Computed values

Crystal	Symmetry	Theory	Theoretical bandgap [eV]	measured
La2CrO6	No. 15	GW (G0W0 from r2SCAN)	3.92	band gap 2.39 eV (powder, diffuse reflectance absorption edge)